First-principles data

With r2SCANh, we obtain for InGaP2 [Cmmm] a volume of 23.9 Å³/atom.
With PBEsol, we obtain for CsBiSTe [R3m] a volume of 34.3 Å³/atom.
Calculations on MgYAuAg [F-43m] with SevenNet-0 (machine-learned potential) yield a volume of 21.2 Å³/atom.
Calculations on La2Al4Sn3Si [Amm2] with mBEEF yield a volume of 23.3 Å³/atom.
With r2SCAN, we obtain for FrK2CrO4 [I-42m] a volume of 20.2 Å³/atom.
Calculations on ordered CdI1.5Br0.5 [Pm] with r2SCAN+D3(BJ) yield a volume of 34.6 Å³/atom.
Calculations on CaLa2HfO6 [P21/c] with HSE06 yield a volume of 14.5 Å³/atom.
Calculations on CdHg2Zn2Se5 [R3m] with r2SCAN+rVV10 yield a volume of 26.1 Å³/atom.
Calculations on Rb4HfTe4 [I-42m] with HSE06 yield a volume of 46.7 Å³/atom.
Calculations on Rh4Ni [I4/m] with r2SCAN yield a volume of 13.2 Å³/atom.
With r2SCAN+D3(BJ), we obtain for bismuth selenide iodide [P2_1/m] a volume of 36.1 Å³/atom. Experiment gives BiSeI (Pnma) a volume of 32.34 Å³/atom (293 K, diffraction).
Calculations on RbI2 [I4/mmm] with HSE06 yield a volume of 54.7 Å³/atom.
With PBEsol, we obtain for ZrAu3 [Pmmn] a volume of 17.8 Å³/atom.
With PBEsol, we obtain for InGa5Sb3Bi2As [Pmm2] a volume of 29.5 Å³/atom.
With MACE-MPA-0 (machine-learned potential), we obtain for MgIrZn2 [I4/mmm] a volume of 14.9 Å³/atom.
With PBEsol, we obtain for tantalum monophosphide [P2_1/m] a volume of 14.9 Å³/atom.
Calculations on Cu2GaBS4 [Ama2] with PBEsol yield a volume of 16.0 Å³/atom.
With PET-MAD-S 1.6 (machine-learned potential), we obtain for Sc5ZrSb6 [C2/m] a volume of 25.5 Å³/atom.
With r2SCAN, we obtain for Ti5GaSb2 [I4/mcm] a volume of 17.6 Å³/atom.
Calculations on Rb2TeCl2Br4 [I4/m] with r2SCAN yield a volume of 34.0 Å³/atom.
With PBEsol, we obtain for K2NaNbSe4 [I-42m] a volume of 28.9 Å³/atom.
Calculations on TaTi6Nb5Al12 [I4mm] with PET-OMAD-S (machine-learned potential) yield a volume of 16.1 Å³/atom.
Calculations on Nb3W3Al2 [R32] with PBEsol yield a volume of 16.0 Å³/atom.
With r2SCAN, we obtain for Ni3Cd4 [I4/mmm] a volume of 15.7 Å³/atom.